BaCdSbF (P4/nmm): theory against experiment

### Volume
| source | value | notes |
|---|---|---|
| r2SCAN+rVV10 | 25.5 Å³/atom | calculated |
| PET-OMat-S (machine-learned potential) | 26.78 Å³/atom | calculated |
| PBEsol | 24.96 Å³/atom | calculated |
| RPBE | 28.15 Å³/atom | calculated |
| HSEsol | 25.06 Å³/atom | calculated |
| HSE06+D3 | 24.58 Å³/atom | calculated |
| PET-OMat-S+D3(BJ) (machine-learned potential) | 25.52 Å³/atom | calculated |
| SevenNet-0 (machine-learned potential) | 26.63 Å³/atom | calculated |
| LDA | 23.98 Å³/atom | calculated |
| PBEsol+D3(BJ) | 23.91 Å³/atom | calculated |
| PBE | 26.61 Å³/atom | calculated |
| r2SCAN | 26.08 Å³/atom | calculated |
| PET-MAD-S 1.6 (machine-learned potential) | 25.85 Å³/atom | calculated |
| measured | 25.53 Å³/atom | 200 K, diffraction |

### Lattice constant c
| source | value | notes |
|---|---|---|
| PBEsol | 9.654 Å | calculated |
| r2SCAN | 9.776 Å | calculated |
| PBE | 9.928 Å | calculated |
| LDA | 9.394 Å | calculated |
| measured | 9.74 Å | single crystal, 200 K, single-crystal diffraction |

### Lattice constant a
| source | value | notes |
|---|---|---|
| r2SCAN | 4.617 Å | calculated |
| LDA | 4.519 Å | calculated |
| PBEsol | 4.559 Å | calculated |
| PBE | 4.637 Å | calculated |
| measured | 4.579 Å | 200 K, diffraction |